Al3 Hf2 [Fdd2] by PBEsol, Reuss's bound at 300 K -> Reuss lower bound on the bulk modulus at T = 300 K from GGA-PBEsol 115.5 GPa
Y2ZnN2S [P63/mmc] by r²SCAN -> average volume per atom 18.1 Å3/atom
Ir4 Sr1 Y1 [F-43m] by r²SCAN -> average volume per atom 18.4 Å3/atom
S2 V1 [P-3m1] by GGA-PBEsol -> average volume per atom 16.3 Å3/atom
Nb1 S4 Ta1 [P-3m1] by r2SCAN, from the optical spectrum -> Drude plasma energy ħω_p 4.45 eV
B7 W2 [P-3m1], wavelength: 633, thickness: 10 by r2SCAN, from the optical spectrum -> Drude plasma energy ħω_p 2.82 eV
Bi2 Se5 Sn2 [C2/m] by HSE -> calculated minimum direct band gap 0.82 eV
Nd1 O4 V1 [I41/amd] by r²SCAN -> average volume per atom 14.5 Å3/atom; vs observed: volume = 14.39 Å³/atom (diffraction)